Simulation summary

According to r2SCAN+U, Li2CuO2 (space group Immm) has a volume of 10 Å³/atom. In experiments on Li2CuO2 (Immm), the volume is 9.80 Å³/atom (diffraction).